Calculated properties

Task: estimate the HSE06 result for PbCd₃S₄ (Pm) (+1.5% biaxial strain in the (001) plane).
Answer: calculated smallest direct gap 2.591 eV, hole mass (harmonic mean over directions) 0.796 m_e, energy relative to the unstrained cell 2.094 meV/atom and mean in-plane stress, positive in tension 0.898 GPa

Q: What does HSE06 give for SnVS2Se2 (P-3m1) (remark: doubtful)?
A: The calculated band gap is 0.48 eV.

Task: estimate the HSE06 result for Ga2Al3N3P2 (R3m).
Answer: density of states within about 0.2 eV of the Fermi level 0.024 states/eV per atom

Q: What does r²SCAN give for ZrTaAg₈ (C2/m)?
A: The density of states within about 0.2 eV of the Fermi level is 0.426 states/eV per atom, the shear modulus (Hill average) is 35.42 GPa, the Young's modulus (Hill average) is 96.65 GPa, the Poisson's ratio (Hill average) is 0.364, the longitudinal speed of sound in a polycrystal is 3.942 km/s and the transverse speed of sound in a polycrystal is 1.821 km/s.

Q: What does rVV10 give for C₂H₁₆B₉N (P2₁)?
A: The lattice constant a is 5.502 Å, the lattice constant b is 8.878 Å, the lattice constant c is 9.757 Å, the density is 1.055 g/cm³, the mean distance to the nearest neighbour is 1.191 Å and the β of the conventional cell is 90.19 °.
Experimentally, it has a = 5.618, b = 9.087, c = 9.844 Å (single crystal, 293 K, single-crystal X-ray diffraction, on the paper's own axes).

Task: estimate the WC result for V₂Cr₂C₃ (C2/m).
Answer: density of states within about 0.2 eV of the Fermi level 0.647 states/eV per atom

Task: estimate the r²SCAN result for ZrCo₅Al₂ (R-3m) (remark: doubtful).
Answer: density 7.179 g/cm³, mean distance to the nearest neighbour 2.443 Å, lattice constant a 4.157 Å, lattice constant c 20.39 Å and mean distance from the Zr site to its 8 nearest neighbours 2.604 Å

Task: estimate the PBEsol result for Ba₄TiRu₃O₁₂ (R-3m) (at 2.5 GPa) (remark: doubtful).
Answer: volume 12.9 Å³/atom

Q: What does EAM (force field) give for Co₂PdCu₂ (C2/m) (remark: without LO-TO splitting)?
A: The top optical phonon is 270 cm-1.

Task: estimate the PBEsol result for CoRuP₂ (P2₁/m) (+1% uniaxial strain along [010]).
Answer: volume 12.4 Å³/atom

Q: What does PET-OMat-S (machine-learned potential) give for HfCr₃C₂N₂ (R-3m) (remark: not the ground state)?
A: The lowest optical phonon at the zone centre (negative if imaginary) is -93.59 cm⁻¹.

Q: What does LDA give for LiGa₃ (Pm-3m)?
A: The volume is 15.2 Å³/atom.

Task: estimate the r²SCAN result for Co₅Al (P-62m) (at 8 GPa).
Answer: net moment 1.38 μB/atom

Q: What does PET-MAD-S 1.6 (machine-learned potential) give for As₃InS₆ (Cmc2₁)?
A: The lowest optical phonon at the zone centre (negative if imaginary) is 26.36 cm⁻¹.

Q: What does r²SCAN give for Ba₂Cu₂Cd₂Te₅ (P1) (P1 order with 56% unlike pairs) (remark: doubtful: it includes the strain energy of another functional's geometry)?
A: The energy of formation is -0.90 eV/atom.

Q: What does vdW-DF2 give for Hf5AlC2 (P-6m2)?
A: The energy of formation is -0.60 eV/atom.

Task: estimate the PET-OMat-S (machine-learned potential) result for zirconium monoboride (ZrB) (Pnma).
Answer: volume 13.6 Å³/atom

Q: What does MACE-MPA-0 (machine-learned potential) give for CoFe (Cmme) (+3.38% shear strain between [010] and [100])?
A: The energy relative to the unstrained cell is 5.576 meV/atom and the shear stress is 4.569 GPa.

Task: estimate the r²SCAN result for CuPbSeF (P4/nmm) (remark: doubtful).
Answer: mean electron mass 0.66 m_e

Task: estimate the PET-OMat-S (machine-learned potential) result for Li4MnNiGe2S8 (Amm2).
Answer: bulk modulus 43 GPa

Q: What does PBEsol give for KNaZn₃O₄ (Cm)?
A: The energy of formation is -1.45 eV/atom.

Task: estimate the r²SCAN result for MgIrLi₂ (P4/mmm).
Answer: lowest optical phonon at the zone centre (negative if imaginary) 162.9 cm⁻¹

Task: estimate the LDA result for MnN2Se2 (P-3m1).
Answer: density of states within about 0.2 eV of the Fermi level 0.265 states/eV per atom, spin polarisation near the Fermi level -47.37 % and largest spin moment on one atom 2.792 μB

Q: What does DD-RSH-CAM give for LaScWO₆ (P312) (on the lattice of LaAlWO6)?
A: The calculated smallest direct gap is 6.039 eV.